Relaxed structures from a DFT study of B on O's site in Y2O3 (Ia-3)

They can include metastable forms and reference structures, such as a clean host or a free molecule. Learned potentials proposed many of the starting structures, and made any amorphous part.

A periodic cell (BO47Y32, charge -2, atomic moments summing to 0.7 μB), relaxed in r2SCAN with forces of up to 0.32 eV/Å left:
80
Lattice="0 0 -10.6087 0 10.6087 0 10.6087 0 0" pbc="T T T"
Y 7.957 2.285 -10.574
Y 2.661 2.999 -10.591
Y 10.599 5.31 -10.57
Y 0.02 10.581 -10.579
O 3.802 1.368 -9.562
O 1.472 6.708 -9.597
O 9.156 9.188 -9.606
O 6.804 3.912 -9.549
O 9.591 1.477 -9.245
O 1.038 3.801 -9.249
O 3.964 4.256 -9.154
O 6.35 6.79 -9.246
O 4.268 9.108 -9.237
O 6.653 1.023 -9.139
O 9.224 6.361 -9.096
O 1.398 9.545 -9.102
Y 5.303 2.64 -8.269
Y 0.009 7.952 -8.255
Y 2.376 5.352 -8.024
Y 8.26 10.537 -8.015
Y 2.99 0.009 -7.919
Y 7.623 5.285 -7.927
Y 5.311 7.949 -7.614
Y 0.007 2.649 -7.538
O 1.364 1.009 -6.797
O 9.25 4.305 -6.811
O 3.967 6.355 -6.801
O 6.654 9.542 -6.802
O 4.272 1.47 -6.687
O 6.363 3.794 -6.681
O 1.098 6.793 -6.69
O 9.529 9.098 -6.692
O 8.913 1.305 -6.553
O 1.712 3.98 -6.562
O 6.806 6.675 -6.35
O 3.814 9.22 -6.344
Y 5.288 0.016 -5.307
Y 2.506 2.377 -5.251
Y 8.085 2.906 -5.28
Y 0.171 5.131 -5.289
Y 5.333 5.27 -5.307
Y 2.649 7.621 -5.303
Y 7.981 8.28 -5.306
Y 10.476 0.186 -5.248
B 10.568 2.707 -4.456
O 6.775 1.364 -4.262
O 3.864 3.923 -4.267
O 9.147 6.659 -4.275
O 1.472 9.245 -4.263
O 4.275 6.784 -3.928
O 6.348 9.111 -3.924
O 3.898 1.044 -3.795
O 9.597 3.827 -3.838
O 6.717 4.249 -3.803
O 1.417 6.366 -3.806
O 9.208 9.527 -3.798
Y 5.31 2.643 -3.027
Y 0.003 7.941 -3.039
Y 7.639 0.018 -2.664
Y 2.98 5.252 -2.675
Y 8.328 5.306 -2.676
Y 2.333 10.538 -2.667
Y 5.321 7.936 -2.321
Y 10.606 2.647 -2.095
O 6.704 6.341 -1.515
O 3.944 9.537 -1.508
O 9.208 0.987 -1.395
O 6.346 1.493 -1.383
O 4.273 3.788 -1.386
O 1.403 4.315 -1.397
O 9.575 6.797 -1.383
O 1.055 9.087 -1.379
O 1.533 1.346 -1.072
O 9.062 3.952 -0.99
O 3.83 6.662 -1.036
O 6.802 9.225 -1.034
Y 5.293 0.002 -0.017
Y 5.337 5.278 -0.027
Y 7.972 7.597 -0.013
Y 2.657 8.287 -0.007
